[AM05] monoclinic HfO₂, (001) surface plane, 10.3 Å slab: ionisation energy = 6.90 eV
[DFT-PBE] InGa2AlSbAs3 (Cm) (remark: doubtful: the gap is so narrow that the bands may be crossed or inverted): computed electronic band gap = 0.06 eV
[DFT (LDA)] trigonal MoTiC (#156), O dopant on a C site (OC), 25% O doping: average DOS within approximately ±0.4 eV of the Fermi level = 0.509 states/eV per atom
[DFT-PBEsol] macedonite (TiPbO₃), Cl dopant on an O site (ClO) (next to 1 Ti), 16.7% Cl doping: a-axis lattice constant = 3.950 angstrom, cell length c = 4.504 angstrom, average distance from the dopant site to its nearest neighbor = 2.406 angstrom, per-atom volume change ΔV/V0 = 11.66 %
[DFT-PBE] tetragonal WMoSi₄ (#129): a-axis lattice constant = 3.227 angstrom, cell length c = 15.75 angstrom, volumetric mass density = 7.942 g cm⁻³, nearest-neighbor distance averaged over all atoms = 2.608 angstrom, minimum atomic pair distance r_min = 2.592 angstrom
[DFT-r2SCAN] orthorhombic Pd₂GeSi (#26), (010) surface plane, 12.6 Å slab: work function = 4.33 eV
[r2SCAN+rVV10] rhombohedral In₂SeS (#160), nanosheet, 1-layer-thick film (remark: doubtful: it includes the strain energy of another functional's geometry): formation energy from the elements = -0.64 eV per atom
[PBE+D3(BJ)] orthorhombic Sb₂Se₃ (#62), nanosheet, 3-layer stack: nearest-neighbor distance averaged over all atoms = 2.678 angstrom, thickness between the outermost atoms = 17.06 angstrom, mean interlayer d-spacing = 5.916 angstrom
[DFT-PBE] tetragonal CuO (#131), (101) surface plane, 5.1 Å slab: average DOS within approximately ±0.2 eV of the Fermi level = 0.710 states/eV per atom
[DFT (LDA)] yuanjiangite (SnAu), (101̄0) surface plane, 18.8 Å slab: work function = 4.41 eV
[DFT-PBEsol] orthorhombic Ir₂Se₃ (#60): cell volume per atom = 18.0 Å³/atom
[DFT-PBEsol] hexagonal Au₅Eu (#191): cell volume per atom = 20.3 Å³/atom [measured: volume 20.53 Å³/atom (diffraction)]